Calculated properties

We ran r²SCAN on Pᵢ⁰ in ordered AlP₀.₈Sb₀.₂ (Cm, monoclinic) (30-atom supercell, elemental reference states) and found that its defect formation energy is 3.00 eV. When Ru₃Ga (P6₃/mmc, hexagonal) is calculated with r²SCAN (remark: doubtful: the average over energy may be far from the value at the Fermi level itself, and can even change the other way), the density of states within about 0.4 eV of the Fermi level is 1.260 states/eV per atom. We ran r²SCAN on Hg_Ga in Ga₂MnWO₈ (Cmmm, orthorhombic) (1/8 substitution) (remark: doubtful) and found that its theoretical widest gap near the Fermi level is 0.468 eV and its theoretical gap between filled and empty levels is 0.468 eV. When Fe₂Pd₅ (P1̄, triclinic) is calculated with HSE06 (remark: doubtful: the cells may be in different spin or electronic states, so their differences needn't come from the stated change), the density of states within about 0.4 eV of the Fermi level is 0.367 states/eV per atom, the spin polarisation near the Fermi level is -45.65 % and the largest spin moment on one atom is 3.735 μB. We ran r2SCAN+SOC on Ta₃MoW₄B₄ (Amm2, orthorhombic) (remark: doubtful: it includes the strain energy of another functional's geometry) and found that its energy of formation is -0.44 eV/atom. We ran r²SCAN on a (010) slab of YPd₆Zn₅ (Cmmm, orthorhombic) (6.2 Å slab) and found that its work function is 4.39 eV. When a (101̄0) slab of Cs₃ClBr₂ (P3̄m1, trigonal) (13.0 Å slab) is calculated with HISS, the electron affinity is 1.48 eV. When Ga substituting for Al (next to 4 Al, 4 Nb and 4 Ti) in Ti3NbMoAl3 (P4mm) (1 in 12) is calculated with SevenNet-l3i5 (machine-learned potential) (remark: doubtful: it relaxed to a cell whose proportions differ from the given one's by over 8%), the substitution energy is -0.02 eV. When NbV₂C₂ (R3̄m, rhombohedral) is calculated with r²SCAN, the energy of formation is -0.62 eV/atom. When normal spinel MgAl₂O₄ is calculated with QSGW, the theoretical band gap is 9.49 eV. We ran PBEsol on a (110) slab of Pd₃Zn₂O₈ (C2/m, monoclinic) (10.0 Å slab) and found that its ionization energy is 6.34 eV. When a (100) slab of MgCoGe (P4/nmm, tetragonal) (9.6 Å slab) is calculated with r2SCAN+rVV10, the work function is 4.36 eV. When Ba₂Ag₃Se₂S₂ (I4/mmm, tetragonal) is calculated with r²SCAN (remark: without LO-TO splitting), the top optical phonon is 366 cm-1. When a (100) slab of BaIn₂Ga₂ (I4/mmm, tetragonal) (9.5 Å slab) is calculated with MS-B86bl (remark: doubtful: it includes the strain energy of another functional's geometry), the surface energy is 0.57 J/m2. We ran PBEsol on Geᵢ⁰ in filled skutterudite LaPt₄Ge₁₂ (34-site supercell) and found that its density of states within about 0.4 eV of the Fermi level is 0.358 states/eV per atom. When FeGa3 (P42/mnm) is calculated with PBEsol, the volume is 15.4 Å³/atom. When FeGa3 (P42/mnm) is measured, the volume is 16.12 Å³/atom (diffraction).